First-principles data

ordered Ba0.5Sr0.5Cd2As2 in P-3m1 (at 2 GPa) was studied in PET-OMat-S+D3(BJ) (machine-learned potential), where its volume equals 25.2 Å³/atom.
Within RPBE, GaAlP2 in P-4m2 (+1.5% biaxial strain in the (001) plane) is found to have a volume of 21.9 Å³/atom.
orthorhombic Ba2LaCu3O7 ((001) biaxial strain, ε = +3%) was studied in PET-MAD-S 1.6 (machine-learned potential), where its volume equals 14.3 Å³/atom.
Within PET-MAD-S 1.6+D3(BJ) (machine-learned potential), InGa3Al2P6 in R3 (uniaxial [1-100] strain of +1%) is found to have a volume of 21.0 Å³/atom.
Within MACE-MPA-0 (machine-learned potential), Ba2ZnGeO5 in Pmm2 is found to have a volume of 16.3 Å³/atom.
Within PET-MAD-S 1.6 (machine-learned potential), RuAl2 in Fddd (+2% uniaxial strain along [100]) is found to have a volume of 14.0 Å³/atom.
Within DFT (PBEsol), LaAuAl3 in I4mm (at 3 GPa) is found to have a volume of 19.8 Å³/atom.
Experimentally, Ru (P63/mmc) at ambient pressure has a volume of 13.57 Å³/atom (diffraction). hexagonal close-packed Ru (at 8 GPa) was studied in GFN1-xTB (tight binding), where its volume equals 13.6 Å³/atom.
Within DFT (LDA), Na6CS in P-6m2 is found to have a volume of 19.8 Å³/atom.
Within PET-MAD-S 1.6 (machine-learned potential), Sc2InN3 in C2/m is found to have a volume of 11.8 Å³/atom.
Experimentally, unstrained Sn (I41/amd) has a volume of 27.05 Å³/atom (diffraction). Within rev-vdW-DF2, Sn in Ia-3 (uniaxial [001] strain of +2%) is found to have a volume of 34.3 Å³/atom.
In experiments on Ni (Fm-3m), the volume is 10.94 Å³/atom (diffraction). Within DFT (LDA), Ni in Fd-3m (remark: doubtful) is found to have a volume of 10.5 Å³/atom.
Within GFN1-xTB (tight binding), SnSi3 in R3m (+0.5% uniaxial strain along [11-20]) is found to have a volume of 24.2 Å³/atom.
In experiments on PbZrO3 (Pbam), the volume is 14.27 Å³/atom (100 K, diffraction). Within MACE-MPA-0+D3(BJ) (machine-learned potential), PbZrO3 in Pnma is found to have a volume of 14.3 Å³/atom.
Within optB88-vdW, Ca3La3Sn2 in Pmmm is found to have a volume of 32.9 Å³/atom.
Within PET-MAD-S 1.6+D3(BJ) (machine-learned potential), In4Al2N4AsP in Cm (uniaxial [010] strain of +1%) is found to have a volume of 17.0 Å³/atom.